Simulation summary

| Compound | Space group | Case | Method | Remark | Result | lab value |
|---|---|---|---|---|---|---|
| AlOF | Pmn21 | - | r2SCAN meta-GGA | - | shear modulus 68 GPa; Young's modulus 179 GPa | - |
| NaSbSe<sub>2</sub> | R-3m, #166 | - | r2SCAN meta-GGA | - | net moment 0.00 μB per atom | - |
| Al<sub>2</sub>ZnSe<sub>3</sub> | P3m1, #156 | - | HSE06+D3 | - | calculated band gap 1.95 eV | - |
| Zr<sub>3</sub>HfMgY<sub>2</sub>Li<sub>2</sub>N<sub>8</sub> | P3m1, #156 | - | r2SCAN meta-GGA | - | volume 11.8 Å³ per atom | - |
| CsBC<sub>5</sub> | P-6m2, #187 | - | HSE06 hybrid DFT | - | calculated band gap 0.71 eV | - |
| HgTe<sub>6</sub> | C2/c, #15 | - | r2SCAN+rVV10 | - | energy of formation -0.03 eV per atom | - |
| SrN<sub>2</sub>H<sub>4</sub> | P2<sub>1</sub>/c, #14 | - | DD-RSH-CAM with spin-orbit coupling | - | calculated band gap 5.92 eV | - |
| Al<sub>3</sub>Zn<sub>2</sub>SiAsTe<sub>7</sub> | Pm, #6 | - | HSE06 hybrid DFT | - | calculated least direct gap 1.87 eV; density 4.80 g/cm³; energy above competing phases 57 meV/atom | - |
| ThRu4As10P2 | C2/m | temperature: 300 | r2SCAN meta-GGA | - | lattice thermal conductivity in its best direction at 300 K by the Boltzmann equation in r2SCAN 5.37 W/(m K); mean lattice thermal conductivity with one isotope of each element at 300 K by the Boltzmann equation in r2SCAN 5.29 W/(m K); share of the heat-carrying phonons' scattering that is by four-phonon collisions at 300 K by the Boltzmann equation in r2SCAN 8.2 %; free path beyond which half of the heat is carried at 300 K by the Boltzmann equation in r2SCAN 19.8 nm; lattice thermal conductivity along a at 300 K by the Boltzmann equation in r2SCAN 4.99 W/(m K); lattice thermal conductivity along b at 300 K by the Boltzmann equation in r2SCAN 5.26 W/(m K) | - |
| Bi<sub>4</sub>Ba<sub>5</sub> | Cmce, #64 | no spin | r2SCAN+rVV10 | - | calculated band gap 0.20 eV | - |
| Be<sub>7</sub>MgTe<sub>8</sub> | Cmc2<sub>1</sub>, #36 | - | r2SCAN+rVV10 | - | bulk modulus 57 GPa | - |
| CdSmCsTe<sub>3</sub> | Cmcm, #63 | - | r2SCAN+rVV10 | - | density 5.69 g/cm³; energy above competing phases -23 meV/atom | density 5.689 g/cm³ (orthorhombic, X-ray density) |
| ordered Hg<sub>0.5</sub>Zn<sub>0.5</sub>S | R3m, #160 | - | HSE06 hybrid DFT | - | volume 22.8 Å³ per atom | - |
| Al<sub>2</sub>Ga<sub>2</sub>Au<sub>3</sub>NaS<sub>8</sub> | Pbam, #55 | - | r2SCANh | without LO-TO splitting | top optical phonon 520 cm⁻¹ | - |
| ordered Zr<sub>0.75</sub>Ti<sub>0.25</sub>O<sub>2</sub> | P2<sub>1</sub>/c, #14 | - | r2SCAN+rVV10 | - | bulk modulus 202 GPa | - |
| GaLaGeO<sub>5</sub> | Pbam, #55 | - | AMSET (on r2SCAN's bands) | - | mobility of electrons in the photodiode 164.8 cm²/(V s); mobility of holes in the photodiode 12.1 cm²/(V s) | - |
| Ni<sub>4</sub>BaO<sub>8</sub> | R-3m, #166 | - | Meep, on r2SCAN+U with the gap of HSE06 | - | wire-grid extinction ratio at 365 nm 13.9 dB; wire-grid transmittance at 365 nm 76 % | - |
| ordered Ga<sub>0.5</sub>Al<sub>0.5</sub>Sb<sub>0.75</sub>As<sub>0.25</sub> | C2, #5 | - | r2SCANh | - | calculated band gap 1.43 eV | - |
| Hf<sub>8</sub>AgNdCa<sub>2</sub>Ba<sub>4</sub>O<sub>24</sub> | P1, #1 | - | r2SCAN meta-GGA | - | shear modulus 95 GPa; Young's modulus 239 GPa | - |
| DyAs | Fm-3m | - | r2SCAN+rVV10 | - | volume 24.2 Å³ per atom | volume 24.14 Å³/atom (diffraction) |
| W29Si40Bi8As2 | P4/mmm | gap: HSE06, wavelength: 365, period: 100, width: 30, height: 150 | r2SCAN, with independent particles | - | film's refractive index n at 365 nm 3.27; film's extinction coefficient k at 365 nm 2.17 | - |
| (11-1) double perovskite InSr<sub>2</sub>SbO<sub>6</sub> surface | - | - | r2SCAN meta-GGA | - | surface energy 1.32 J/m² | - |
| Ti<sub>2</sub>P<sub>4</sub>O<sub>13</sub>S | P1, #1 | - | r2SCAN+rVV10 | - | net moment 0.00 μB per atom | - |
| Rh<sub>4</sub>Al<sub>2</sub>O<sub>9</sub> | P321, #150 | temperature: 300, mass of: Al, mass: 102.9 | Boltzmann equation in r2SCAN, with Al's mass set to 102.9 | - | mean lattice thermal conductivity at 300 K by the Boltzmann equation in r2SCAN, with one element's mass changed 17.04 W/(m K); lattice thermal conductivity in its best direction at 300 K by the Boltzmann equation in r2SCAN, with one element's mass changed 18.36 W/(m K); lattice thermal conductivity in its worst direction at 300 K by the Boltzmann equation in r2SCAN, with one element's mass changed 16.39 W/(m K); ratio of the best direction's lattice thermal conductivity to the worst's at 300 K by the Boltzmann equation in r2SCAN, with one element's mass changed 1.12; mean lattice thermal conductivity with one isotope of each element at 300 K by the Boltzmann equation in r2SCAN, with one element's mass changed 17.09 W/(m K); mean width of the phonons, as a share of their frequency, at 300 K by the Boltzmann equation in r2SCAN, with one element's mass changed 1.00 % | - |